F6Rb2Zr (P-3m1)
functional: vdW-DF2
calculated lowest direct bandgap: 6.63 eV

Zn2MoO4(SeO3) (P21)
functional: RPBE
remark: it relaxed far from the starting structure
lattice parameter along the a axis: 5.455 Å
b: 9.579 Å
lattice parameter c: 7.977 Å
β angle: 86.24 degrees

CSnTi2 MAX phase
functional: rVV10
isotropic shear modulus: 89.8 GPa
E (polycrystalline average): 220 GPa
polycrystalline Poisson's ratio ν: 0.224
C11: 252 GPa
C12: 79.6 GPa
C13: 69.0 GPa
measured: shear modulus = 83.9 GPa, Young's modulus = 207.4 GPa, Poisson's ratio = 0.24

hcp Tb
functional: optB88-vdW
K_0: 42 GPa
measured: bulk modulus = 39.9 GPa (298 K, isothermal)

CeRu4Sb12 (Im-3)
functional: r2SCAN+rVV10, corrected for spin-orbit coupling
E_form: -0.40 eV per atom

O6RbScSe2 (P6_3mc)
functional: DFT (PBEsol)
volume per atom: 16.6 Å^3/atom
measured: volume = 16.57 Å³/atom (298 K, diffraction)

sillenite Bi12O20Si
functional: DFT (PBEsol)
calculated bandgap: 2.36 eV
measured: band gap = 3.25 eV (300 K, photocurrent excitation)

Bi4GeTe7 (P-3m1), on the r2SCAN+rVV10 structure
functional: CAM-B3LYP
calculated lowest direct bandgap: 2.99 eV
measured: band gap = 0.21 eV (powder, temperature dependence of resistivity in the intrinsic region)

GdN (Fm-3m)
functional: B3LYP
lattice parameter along the a axis: 5.024 Å
measured: a = 4.999 Å

CdCl2-type I2Ni
functional: hybrid DFT (HSE06)
lattice parameter along the a axis: 3.972 Å
lattice parameter c: 22.258 Å
measured: a = 3.895, c = 19.63 Å (CdCl2 type, X-ray diffraction)

face-centered cubic Pt
functional: SCAN
net magnetization: 0.28 μ_B/atom

F6K3Y (P2_1/c)
functional: PBE0
volume per atom: 19.0 Å^3/atom

Dy3Ga5O12 (Ia-3d)
functional: BLYP
lattice parameter along the a axis: 12.534 Å
measured: a = 12.311 Å (cubic garnet, 300 K, powder XRD)

zinc-blende SeZn (F-43m)
functional: r2SCAN0
isotropic shear modulus: 30.9 GPa
E (polycrystalline average): 80.4 GPa
polycrystalline Poisson's ratio ν: 0.301
C11: 93.0 GPa
C12: 54.5 GPa
C13: 54.5 GPa
measured: shear modulus = 29.1 GPa, Young's modulus = 67.2 GPa (cubic), Poisson's ratio = 0.28 (polycrystal, CVD), C11 = 80.96 GPa (cubic, single crystal, 298 K, constant E), C12 = 50.7 GPa (cubic)

CaC2-type BaC2
functional: DFT (PBE)
lattice parameter along the a axis: 4.392 Å
lattice parameter c: 7.236 Å
measured: a = 4.4, c = 7.04 Å (CaC2 type)

Al14Ca12O33 (I-4), on the r2SCAN structure
functional: DD-r2SCANH
calculated bandgap: 4.93 eV
measured: Al14Ca12O33 (I-43d): band gap = 6.5 eV (undoped insulator, to cage conduction band)